Computed values

tetragonal CuGaSnS4 (space group No. 82), (001) facet, slab: large; the study of adsorption in HSE06+D4 (starting from r2SCAN's structures); CO adsorption energy (HSE06+D4) -0.69 eV
triclinic FeGeSi30 (space group No. 1); HSE06; computed E_gap with SO coupling 1.22 eV
orthorhombic Mn2AlB (space group No. 63); r2SCAN; magnetization M 0.0 μ_B/atom
delafossite LaCuO2 (space group R-3m); r2SCAN; magnetization M 0.0 μ_B/atom
monoclinic BaSrCdMoO6 (space group No. 4), (001) facet, against: GaAs; r2SCAN+rVV10 (remark: from the mean of two faces 2.3 eV apart; about 1.6 eV more on a face of like energy); depth of the valence band maximum below the vacuum level in semilocal DFT 5.27 eV; χ (semilocal DFT) 2.49 eV
orthorhombic ordered Ba0.75Ca0.25Al2 (space group No. 51); r2SCAN; rigidity modulus 34 GPa; Young's modulus E 80 GPa
cubic Na3SeF (space group No. 221); r2SCAN; density 3.09 g/cm3; formation energy with respect to competing phases 17 meV/atom; crystal binding energy relative to isolated atoms 3.25 eV per atom
trigonal Ca14Ac7P6NI28 (space group No. 143); r2SCAN; magnetization M 0.0 μ_B/atom
orthorhombic CeY11Co35GaB24 (space group No. 38); r2SCAN; volume per atom 11 Å³/atom
monoclinic Ti18Al5Sn7N9 (space group No. 8); r2SCAN; bulk modulus K 144 GPa
triclinic Er6NiI10 (space group No. 2); HSE06 (remark: 4f levels left out); computed smallest direct gap 1.16 eV; computed E_gap with SO coupling 1.01 eV
tetragonal La3Co4Si2B2Br (space group No. 123); r2SCAN; bulk modulus K 77 GPa
Tl2Rh2O7 (space group Fd-3m); r2SCAN; volume per atom 12 Å³/atom
monoclinic ordered In0.5Al0.5Cl2 (space group No. 14); r2SCAN; volume per atom 30 Å³/atom; vs experimental value: In0.5Al0.5Cl2 (Pnma): volume 29.78 Å³/atom (298 K, diffraction)
monoclinic Mn2Ga3Se6 (space group No. 12); HSE06; computed band gap 1.6 eV
Sc5Si6 (space group Cmmm); r2SCAN; formation enthalpy -0.8 eV per atom